{"formula": "AgGaTe2", "sg": "P-4m2", "xc": "DFT (PBEsol)", "volume per atom [Å³/atom]": 29.9, "lab value": "AgGaTe2 (I-42d): volume = 29.51 Å³/atom (diffraction)"}
{"formula": "rhombohedral BaBiO₃", "sg": "R3̄", "xc": "r2SCAN+rVV10", "volume per atom [Å³/atom]": 16.4, "lab value": "volume = 16.52 Å³/atom (diffraction)"}
{"formula": "CsRb2CrF6", "sg": "Fm-3m", "xc": "PET-OMat-S (machine-learned potential)", "volume per atom [Å³/atom]": 21.3}
{"formula": "CoNi4", "sg": "I4/m", "xc": "r2SCAN meta-GGA", "volume per atom [Å³/atom]": 10.5}
{"formula": "MgNi₅P₂", "sg": "Immm", "xc": "DFT (PBEsol)", "volume per atom [Å³/atom]": 12.0}
{"formula": "La₄BiAsPTe", "sg": "P2/m", "xc": "PET-OMAD-S (machine-learned potential)", "volume per atom [Å³/atom]": 31.0}
{"formula": "Zn₂SnGeN₄", "sg": "Pc", "xc": "PET-OMat-S+D3(BJ) (machine-learned potential)", "volume per atom [Å³/atom]": 12.5}
{"formula": "Mg₂Ge₂Se₃Te₃", "sg": "Cm", "xc": "MACE-MPA-0 (machine-learned potential)", "volume per atom [Å³/atom]": 27.8}
{"formula": "Zr4NbGa3", "sg": "I4/mcm", "xc": "DFT (PBEsol)", "volume per atom [Å³/atom]": 18.7}
{"formula": "Ba₃Pd₇In₂", "sg": "C2/m", "xc": "DFT (PBEsol)", "remark": "doubtful: it relaxed to a cell whose proportions differ from the given one's by over 8%", "volume per atom [Å³/atom]": 21.1}
{"formula": "Sc6As2Se3S", "sg": "C2", "xc": "PET-OMAD-S (machine-learned potential)", "volume per atom [Å³/atom]": 19.3}
{"formula": "Pb₄CdTe₂S₃", "sg": "Immm", "xc": "DFT (PBEsol)", "volume per atom [Å³/atom]": 27.7}